r²SCAN+U gives Ac2ScMoO6 (P2_1/c, no. 14) a magnetization M of 0.0 μB/atom.
r²SCAN gives Ba5Pt2Ge (I4/mcm, no. 140) a magnetization M of 0.1 μB/atom.
r²SCAN+U+rVV10 gives RbCoBr2F (P2_1/m, no. 11) a magnetization M of 0.0 μB/atom.
r²SCAN+U predicts that NiSe3O9 (Cc, no. 9) has a magnetization M of 0.0 μB/atom.
r²SCAN+U+rVV10 gives RbNiRuCl6 (P312, no. 149) a magnetization M of 0.0 μB/atom.
r²SCAN predicts that Y2AuAl3 (Cm, no. 8) has a magnetization M of 0.1 μB/atom.
r²SCAN+U predicts that LiTl2CeBr6 (P2_1/c, no. 14) has a magnetization M of 0.1 μB/atom.
r²SCAN predicts that L21 Ni2MnSn has a magnetization M of 1.1 μB/atom. When it is measured, the saturation moment per atom is 1.02 μB.
r²SCAN predicts that Ca2Mg (Cmcm, no. 63) has a magnetization M of 0.1 μB/atom.
r²SCAN predicts that HfNi14Ga (P4/mmm, no. 123) has a magnetization M of 0.5 μB/atom.
r²SCAN gives YScCo2Ga (Imm2) a magnetization M of 0.0 μB/atom.
r²SCAN gives Ni3Rh2Ir2 (C2/m) a magnetization M of 0.4 μB/atom.
r²SCAN predicts that GdTiGe (P4/nmm, no. 129) has a magnetization M of 0.0 μB/atom. When GdTiGe (I4/mmm) is measured, the saturation moment per atom is 2.333 μB (polycrystal, 10 K, saturation magnetisation).
r²SCAN gives La6Sc2Mg (C2/m, no. 12) a magnetization M of 0.0 μB/atom.
r²SCAN gives MnGa2Al6 (P-62m, no. 189) a magnetization M of 0.3 μB/atom.
r²SCAN predicts that TlAgPuS3 (Cmcm, no. 63) has a magnetization M of 0.7 μB/atom.
r²SCAN predicts that MnAu12Zn3 (P-6m2, no. 187) has a magnetization M of 0.0 μB/atom.
r²SCAN predicts that Ti11Se4 (C2/m, no. 12) has a magnetization M of 0.0 μB/atom.
r²SCAN predicts that Ni4RhPt5 (P4/mmm, no. 123) has a magnetization M of 0.7 μB/atom.
r²SCAN+U gives Sr8Cr3RuO16 (I422, no. 97) a magnetization M of 0.0 μB/atom.
r²SCAN predicts that Nb6CoRu (Pm-3) has a magnetization M of 0.0 μB/atom.
r²SCAN+U+rVV10 gives KCuCrCl6 (C2) a magnetization M of 0.0 μB/atom.
r²SCAN+rVV10 gives TlPdScCl6 (P312) a magnetization M of 0.0 μB/atom.
r²SCAN gives Gd2Zn6Ge3 (P-62m, no. 189) a magnetization M of 0.0 μB/atom.
r²SCAN gives Mn2FePd5 (I4/mmm, no. 139) a magnetization M of 0.6 μB/atom.
r²SCAN predicts that V3ZnN (Cmcm, no. 63) has a magnetization M of 0.0 μB/atom.
r²SCAN predicts that LaVN2 (C2) has a magnetization M of 0.0 μB/atom.
r²SCAN predicts that V14MoAl (P4/mmm, no. 123) has a magnetization M of 0.0 μB/atom.
r²SCAN gives Sc5Ti5Sn6 (Amm2, no. 38) a magnetization M of 0.3 μB/atom.
r²SCAN gives Ca6Al3Si8N18 (P1) a magnetization M of 0.0 μB/atom.
r²SCAN+U predicts that Na4NiTeO6 (P-1) has a magnetization M of 0.2 μB/atom.
r²SCAN+rVV10 predicts that IrH2Cl6 (C2/c, no. 15) has a magnetization M of 0.0 μB/atom.